Calculated properties

[DFT (PBE)] (112̄0) hexagonal ordered Hf₀.₅Zr₀.₅ surface (P6̄m2), 9.7 Å thick layer: vacuum work function = 3.14 eV
[DFT (PBEsol)] (101̄0) NiAs-type vanadium phosphide surface, 5.3 Å thick layer: vacuum work function = 4.92 eV
[DFT (PBEsol)] galena (PbS) (Fm-3m), (110) surface, 10.6 Å film: vacuum work function = 4.16 eV [observed: PbS (Fm-3m): work function 4.8 eV]
[PW91] (010) orthorhombic Y₃Ru surface (Pnma), 13.6 Å thick layer: vacuum work function = 1.89 eV
[DFT (PBEsol)] (100) orthorhombic TiMo surface (Cmmm), 7.8 Å thick layer: vacuum work function = 3.72 eV
[SCAN] MoIr (P-6m2), (11-20) surface, 5.5 Å film: vacuum work function = 4.58 eV
[DFT (PBEsol)] (100) orthorhombic PtNiSi₂ surface (Pmn2₁), 7.0 Å thick layer: vacuum work function = 4.93 eV
[WC] (001) fcc zirconium surface, 11.2 Å thick layer: vacuum work function = 3.93 eV [observed: Zr (P63/mmc): work function 4.1 eV (thermionic emission)]
[DFT-LDA] (010) beta-zirconium monosilicide surface, 14.8 Å thick layer: vacuum work function = 3.59 eV
[WC] (110) bcc molybdenum surface, 6.6 Å thick layer: vacuum work function = 4.79 eV [observed: work function 4.95 eV ((110) face)]
[DFT (PBEsol)] hcp Ru (P63/mmc), (11-20) surface, 6.8 Å film: vacuum work function = 4.31 eV [observed: Ru (hcp, P63/mmc): work function 4.71 eV (298 K)]
[DFT (PBEsol)] (112̄0) trigonal AuCuSn₂ surface (P3̄m1), 8.5 Å thick layer: vacuum work function = 4.56 eV